Formula  Symmetry  Case  Method  Remark  Result  observed
cerium copper silicide CeCu2Si2  No. 139  -  r2SCANh  in its own antiferromagnetic order  net magnetization 0.00 μB/atom  -
Mg7Si4O14(OH)2  C2  -  LDA  in the model cell's axes, which needn't be the real crystal's  elastic tensor component C11 276 GPa; elastic tensor component C12 75.1 GPa; elastic tensor component C13 97.4 GPa; elastic tensor component C33 296 GPa; elastic tensor component C44 93.8 GPa; elastic tensor component C66 88.4 GPa  -
rock-salt TmTe  -  explicit 4f valence electrons  HSE06  -  E_form -1.81 eV atom⁻¹  -
pyrochlore Sn2Ta2O7  -  -  vdW-DF2  -  E_form -2.56 eV atom⁻¹  -
anti-CdI2-type Ta2C  -  -  vdW-DF3-opt2  -  E_form -0.65 eV atom⁻¹  formation enthalpy = -51 kcal/mol, or -0.737 eV/atom (298 K)
Na2MoO4  Fd-3m  -  PBE+U  -  E_form -2.14 eV atom⁻¹  formation enthalpy = -1467.7 kJ/mol
rock-salt InTe  -  -  vdW-DF2  -  E_form -0.32 eV atom⁻¹  InTe (I4/mcm): formation enthalpy = -17.2 kcal/mol (298 K)
rhombohedral Bi2Te3  R-3m  -  B3LYP  it relaxed far from the starting structure  ε∞ 11.5  electronic permittivity = 85 (in the basal plane)
gamma'-MoC  P63/mmc  -  revPBE+D3  -  volume 10.2 A^3/atom  -
Rb3Ta2AsS11  No. 9  geometry optimized at the r²SCAN+rVV10 level  CAM-B3LYP  -  computed lowest direct bandgap 5.70 eV  optical gap = 2.21 eV (powder, electronic absorption spectroscopy)
stannite Cu2CdSnSe4  No. 121  -  r2SCAN+rVV10  -  E_form -0.43 eV atom⁻¹  -
zinc-blende AlSb  -  -  BEEF-vdW  without LO-TO splitting  highest phonon wavenumber at q = 0 (without LO–TO splitting) 303 cm⁻¹  highest zone-centre phonon = 319 cm⁻¹ (infrared reststrahlen reflectivity)